Simulation summary

O5Ra2Sc2 (space group Pbam) by r2SCAN -> energy above hull 21 meV/atom, cohesive energy 6.12 eV/atom, density 6.98 g/cm³, formation energy with spin-orbit coupling -3.323 eV/atom
Ge2Sc6SnTe3 (space group C2/m) by r2SCAN -> mean interband ε2 from 800 to 2500 nm 15
Co2O10P3 (space group P-1) by r2SCAN+U -> elastic constant (C24) -12.2 GPa, elastic constant (C25) -1.4 GPa, elastic constant (C26) 5.1 GPa, elastic constant (C34) -8.9 GPa, elastic constant (C35) 11.8 GPa, elastic constant (C36) -5.5 GPa
Zr3Cu4Si6 (space group I4/mmm) by r2SCAN -> volume 15 Å³/atom; vs experimental value: volume 15.17 Å³/atom (diffraction)
C11H12N2OS (space group P-1) by HSE06 -> calculated band gap 4.2 eV
CaY5 (space group Cm) by r2SCAN (remark: metallic, and in good metals electrons carry most of the heat) -> bulk over shear modulus 1.47, longitudinal sound speed 4.22 km/s, transverse sound speed 2.52 km/s, mean sound speed 2.79 km/s, Debye temperature 255 K, minimum lattice thermal conductivity 0.49 W/(m K)
CuScTi (space group P4/nmm) by r2SCAN -> interband ε2 (3 eV) 9.1, interband ε2 (5 eV) 6.7
AlCeIr (space group Pnma) by r2SCAN -> energy of formation -0.9 eV/atom
CuScSn (space group P63mc) by r2SCAN -> shear modulus 62.0 GPa, Young's modulus 152 GPa, Poisson ratio 0.23, density 6.59 g/cm³, hydrostatic bulk modulus 91.3 GPa, universal anisotropy index 0.10
Ba2Cu3 (space group R-3m) by r2SCAN -> reflectance (450 nm) 40 %, reflectance (550 nm) 40 %, reflectance (633 nm) 47 %, reflectance (650 nm) 48 %
Al6Cu6Sr (space group Immm) by r2SCAN -> permittivity at 633 nm (ε1) -3.4, permittivity at 633 nm (ε2) 19
InTi2W (space group P4/mmm) by r2SCAN -> reflectance (450 nm) 51 %, reflectance (550 nm) 53 %, reflectance (633 nm) 52 %, reflectance (650 nm) 52 %
AtCa2Sb (space group R-3m), 121Sb nuclear gamma resonance (NGR) spectrum by r2SCAN+rVV10 -> isomer shift against InSb (Sb) 1.64 mm/s, quadrupole coupling (Sb) -1.97 mm/s, field gradient Vzz (Sb) 4.49 ×10²¹ V/m², field gradient's asymmetry (Sb) 0.00
AgCa2Ga3 (space group Cm) by r2SCAN -> reflectance (450 nm) 59 %, reflectance (550 nm) 58 %, reflectance (633 nm) 56 %, reflectance (650 nm) 57 %
Cu3Ga2Sr (space group P6/mmm) by r2SCAN -> wavelength (dip in reflectance) 540 nm, reflectance (dip in reflectance) 56 %
BiCa2O6Ta (space group Cmc21) by r2SCAN -> energy of formation -2.8 eV/atom
C13H14ClN3O3 (space group P-1) by r2SCAN+rVV10 -> energy above hull 251 meV/atom, cohesive energy 4.85 eV/atom, density 1.58 g/cm³
C4F9O3RbS (space group P21/c) by r2SCAN+rVV10 -> hole density of states mass 4.4 m_e, effective density of valence states at 300 K 2.3e+20 per cm³, distance to the next valence band 0.00 eV
Br7Cs2Mg2Rb (space group I4/mmm) by r2SCAN+rVV10 -> electrons per atom (filled shells, Cs 5p) 6.0, band centre from the valence band top (filled shells, Cs 5p) -6.65 eV, electrons per atom (filled shells, Rb 4p) 6.0, band centre from the valence band top (filled shells, Rb 4p) -9.17 eV, electrons per atom (filled shells, Br 4p) 5.8, band centre from the valence band top (filled shells, Br 4p) -1.29 eV
RbAg2F5 (space group C2/c) by r2SCAN shifted to the HSE06 gap -> refractive index at 589 nm (at 24° from a) 1.70, refractive index at 589 nm (along b) 2.61, refractive index at 589 nm (at 60° from c) 2.63
Ca4LuO(BO3)3 (space group Cm) by r2SCAN -> elastic constant (C46) 6.5 GPa
Pt4RhTi (space group C2/m) by r2SCAN -> field gradient Vzz (Ti) 1.40 ×10²¹ V/m², field gradient's asymmetry (Ti) 0.68, quadrupole coupling size (Ti) 8.38 MHz, highest NQR line (Ti) 1.71 MHz, field gradient Vzz (Rh) 2.51 ×10²¹ V/m², field gradient's asymmetry (Rh) 0.79
lanthanum titanium trioxide (space group R-3c) by r2SCAN+U -> field gradient Vzz (La) 10.3 ×10²¹ V/m², field gradient's asymmetry (La) 0.00, quadrupole coupling size (La) 51.2 MHz, highest NQR line (La) 11.0 MHz, field gradient Vzz (Ti) -6.00 ×10²¹ V/m², field gradient's asymmetry (Ti) 0.00
C2EuMgO6 (space group R-3) by r2SCAN + SOC -> spin magnetisation 0.71 T
CScY (space group P21/m) by r2SCAN+rVV10 -> field gradient Vzz (C) 0.78 ×10²¹ V/m², field gradient's asymmetry (C) 0.02
BiNdO4 (space group P2/c) by r2SCAN shifted to the HSE06 gap -> refractive index at 589 nm (along b) 2.40, refractive index at 589 nm (nearly perpendicular to the ab plane) 2.42, refractive index at 589 nm (at 5° from a) 2.45
YbNb(BO3)2 (space group R-3) by r2SCAN -> net moment 0.1 μB/atom
Ag3AlBa2Ga4 (space group P-4m2) by r2SCAN -> absorption of a small sphere in water (400 to 700 nm) 22 μm²/μm³, absorption of a small sphere in water (700 to 1350 nm) 5.7 μm²/μm³
B2FeW (space group Amm2) by r2SCAN -> elastic constant (C11) 508 GPa, elastic constant (C12) 111 GPa, elastic constant (C13) 212 GPa, elastic constant (C22) 425 GPa, elastic constant (C23) 248 GPa, elastic constant (C33) 524 GPa
TlMnCr2O8 (space group C2/m) by r2SCAN+U -> electron mass (along b) 5.8 m_e, electron mass (at 3° from a) 9.1 m_e, electron mass (at 3° from the normal to the ab plane) 32 m_e
Al3Ga2 (space group R-3m) by r2SCAN -> reflectance (450 nm) 93 %, reflectance (550 nm) 93 %, reflectance (633 nm) 92 %, reflectance (650 nm) 92 %
PtRhSnTi (space group I-4m2) by r2SCAN -> net moment 0.2 μB/atom